Formula & Symmetry & System & Method & Remark & Result & experimental value \\
\hline
Zn2MgO3 & P6_3mc, #186 & point defect Fe_Zn (site 1 of 2), 1 out of 12 & GGA-PBEsol & - & unit-cell parameter a 3.259 Å; unit-cell parameter c 15.52 Å; doped-site bond distance d_avg, averaged over the 4 nearest neighbours 1.963 Å; relative change in volume per atom 0.306 % & - \\
NbWS3Te & P3m1 & Se substituting for S (site 1 of 3), 1 in 12 & PBE+D3(BJ) & - & unit-cell parameter a 3.256 Å; unit-cell parameter c 12.71 Å; doped-site bond distance d_avg, averaged over the 3 nearest neighbours 2.572 Å; relative change in volume per atom 1.650 % & - \\
SnCdP2 & R3m, #160 & point defect Bi_Sn, 1 out of 7 & GGA-PBE & - & unit-cell parameter a 4.251 Å; unit-cell parameter c 20.57 Å; doped-site bond distance d_avg, averaged over the 4 nearest neighbours 2.792 Å; relative change in volume per atom 1.230 % & - \\
AlInN2 & Pmc2_1, #26 & - & GGA-PBE & - & unit-cell parameter a 3.322 Å; cell length b 5.816 Å; unit-cell parameter c 5.424 Å & - \\
MoPtSe3Te & P3m1, #156 & point defect As_Te, 1 out of 4 & rev-vdW-DF2 & - & unit-cell parameter a 3.474 Å; unit-cell parameter c 12.40 Å; doped-site bond distance d_avg, averaged over the 3 nearest neighbours 2.577 Å; relative change in volume per atom -3.345 % & - \\
SnTa6Si & Pm-3, #200 & - & r²SCAN & - & unit-cell parameter a 5.206 Å; density 14.51 g/cm3; mean nearest-neighbour distance 2.644 Å; avg. distance from Sn to its 12 NNs 2.921 Å & - \\
HfV2Si & Fm-3m, #225 & - & GGA-PBEsol & doubtful & unit-cell parameter a 6.110 Å; density 8.984 g/cm3; mean nearest-neighbour distance 2.646 Å; minimum nearest-neighbour distance 2.646 Å & - \\
SnCuAu2 & P4mm, #99 & - & GGA-PBEsol & - & unit-cell parameter a 3.518 Å; unit-cell parameter c 5.626 Å; density 13.74 g/cm3; mean nearest-neighbour distance 2.701 Å; minimum nearest-neighbour distance 2.700 Å & - \\
TiZrSr2O6 & I4/m, #87 & point defect N_O (6-fold site), 1 out of 24 & GGA-PBEsol & - & unit-cell parameter a 5.614 Å; unit-cell parameter c 8.114 Å; doped-site bond distance d_avg, averaged over the 2 nearest neighbours 2.039 Å; relative change in volume per atom 0.528 % & - \\
Ir2La & Fd-3m, #227 & point defect Ba_La, 1 out of 8 & GGA-PBEsol & - & unit-cell parameter a 7.664 Å; doped-site bond distance d_avg, averaged over the 16 nearest neighbours 3.250 Å; relative change in volume per atom 0.925 % & - \\
Nb3TaP4 & Pmm2, #25 & - & GGA-PBE & - & unit-cell parameter a 3.336 Å; cell length b 3.346 Å; unit-cell parameter c 11.43 Å & - \\
ZnPdSc & Cmcm, #63 & - & GGA-PBEsol & - & unit-cell parameter a 4.261 Å; cell length b 9.009 Å; unit-cell parameter c 5.213 Å; density 7.195 g/cm3; mean nearest-neighbour distance 2.662 Å; minimum nearest-neighbour distance 2.606 Å & a = 4.295, b = 9.077, c = 5.279 Å (single crystal, single-crystal X-ray diffraction, on the paper's own axes) \\
GeSiS4 & I-4, #82 & - & GGA-PBE & - & unit-cell parameter a 5.717 Å; unit-cell parameter c 8.904 Å & - \\
Si3C & Imm2, #44 & point defect B_Si (site 1 of 3), B doping level: 8.33% & r²SCAN & - & unit-cell parameter a 3.260 Å; cell length b 11.45 Å; unit-cell parameter c 6.006 Å; d_avg (doped site to nearest atom) 1.703 Å; relative change in volume per atom -5.782 % & - \\
B3As2Sb & Cm, #8 & point defect Ge_As (site 1 of 3), 1 out of 12 & GGA-PBE & - & unit-cell parameter a 6.092 Å; cell length b 10.56 Å; unit-cell parameter c 6.096 Å; doped-site bond distance d_avg, averaged over the 4 nearest neighbours 2.130 Å; relative change in volume per atom -0.079 % & - \\
HgCd3STe3 & Pm, #6 & point defect I_Te (site 2 of 3), 1 out of 12 & GGA-PBEsol & - & unit-cell parameter a 7.350 Å; cell length b 4.532 Å; unit-cell parameter c 7.746 Å; doped-site bond distance d_avg, averaged over the 4 nearest neighbours 3.024 Å; relative change in volume per atom 1.328 % & - \\
Al2O3 & R3m, #160 & point defect P_O (site 2 of 3), 1 out of 21 & GGA-PBEsol & - & unit-cell parameter a 3.077 Å; unit-cell parameter c 17.63 Å; doped-site bond distance d_avg, averaged over the 4 nearest neighbours 2.296 Å; relative change in volume per atom 5.894 % & - \\
Cu2O & Pn-3m & - & GGA-PBEsol & - & unit-cell parameter a 4.225 Å; density 6.300 g/cm3; mean nearest-neighbour distance 1.830 Å; minimum nearest-neighbour distance 1.830 Å & a = 4.263 Å, density = 6.1047 g/cm³ (cuprite, 299 K, X-ray density) \\
GeSiO4 & Cmmm & Bi substituting for Ge, 1 in 4 & r²SCAN & - & unit-cell parameter a 6.147 Å; cell length b 6.312 Å; unit-cell parameter c 2.860 Å; doped-site bond distance d_avg, averaged over the 6 nearest neighbours 2.118 Å; relative change in volume per atom 8.179 % & - \\
open-framework Si (Si24) & Cmcm, #63 & - & GGA-PBE & - & unit-cell parameter a 3.850 Å; cell length b 10.75 Å; unit-cell parameter c 12.75 Å & a = 3.815, b = 10.684, c = 12.628 Å (single crystal, 100 K, single-crystal X-ray diffraction, on the paper's own axes) \\
Ba3Hf2SnO9 & P4/mmm & Rb substituting for Ba (site 2 of 2), 1 in 6 & GGA-PBEsol & - & unit-cell parameter a 4.148 Å; unit-cell parameter c 12.39 Å; doped-site bond distance d_avg, averaged over the 12 nearest neighbours 2.973 Å; relative change in volume per atom 0.220 % & - \\
SnZnCdO4 & Pmma, #51 & - & GGA-PBE & - & unit-cell parameter a 6.245 Å; cell length b 3.292 Å; unit-cell parameter c 9.050 Å; density 6.434 g/cm3; mean nearest-neighbour distance 2.055 Å; avg. distance from Sn to its 6 NNs 2.129 Å & - \\
ZrNCl & R-3m & - & PBE+D3(BJ) & - & unit-cell parameter a 3.602 Å; unit-cell parameter c 27.52 Å & a = 3.604, c = 27.672 Å (diffraction) \\
MgS & P6_3mc, #186 & point defect Hg_Mg (site 2 of 2), 1 out of 16 & LDA & - & unit-cell parameter a 3.979 Å; unit-cell parameter c 12.90 Å; doped-site bond distance d_avg, averaged over the 4 nearest neighbours 2.521 Å; relative change in volume per atom 0.769 % & - \\
ZnSnN2 & R3m & - & GGA-PBE & - & unit-cell parameter a 3.417 Å; unit-cell parameter c 16.59 Å; density 6.300 g/cm3; mean nearest-neighbour distance 2.060 Å; minimum nearest-neighbour distance 2.031 Å & - \\
Mn2LaSi2 & I4/mmm, #139 & - & GGA-PBE & - & unit-cell parameter a 4.009 Å; unit-cell parameter c 10.65 Å; density 5.918 g/cm3; mean nearest-neighbour distance 2.537 Å; minimum nearest-neighbour distance 2.384 Å & a = 4.114, c = 10.611 Å (ThCr2Si2 type, powder, X-ray diffraction) \\
AlGaO3 & R-3, #148 & - & GGA-PBEsol & - & unit-cell parameter a 4.886 Å; unit-cell parameter c 13.26 Å; density 5.258 g/cm3; mean nearest-neighbour distance 1.884 Å; avg. distance from Al to its 6 NNs 1.918 Å & - \\
Zr2HfSnTe8 & P2/m & - & PBE+D3(BJ) & - & unit-cell parameter a 6.492 Å; cell length b 7.992 Å; unit-cell parameter c 6.900 Å; density 6.960 g/cm3; mean nearest-neighbour distance 2.880 Å; angle β between the conventional lattice vectors a and c 90.17 ° & - \\
Ga4AsN3 & P-43m, #215 & point defect Al_Ga, 1 out of 16 & GGA-PBEsol & - & unit-cell parameter a 4.793 Å; doped-site bond distance d_avg, averaged over the 4 nearest neighbours 2.035 Å; relative change in volume per atom -0.378 % & - \\
Co2Li & P6_3/mmc, #194 & - & GGA-PBEsol & - & unit-cell parameter a 4.671 Å; unit-cell parameter c 7.543 Å & - \\
Al2Hf3Ca3C2 & P-4m2, #115 & point defect W_Hf (12-fold site), W doping level: 8.33% & GGA-PBE & - & unit-cell parameter a 4.635 Å; unit-cell parameter c 9.434 Å; doped-site bond distance d_avg, averaged over the 2 nearest neighbours 2.153 Å; relative change in volume per atom -1.328 % & - \\
GeSi9 & R3m, #160 & point defect P_Si (site 4 of 9), 1 out of 36 & GGA-PBEsol & - & unit-cell parameter a 3.860 Å; unit-cell parameter c 46.87 Å; doped-site bond distance d_avg, averaged over the 4 nearest neighbours 2.346 Å; relative change in volume per atom -0.660 % & - \\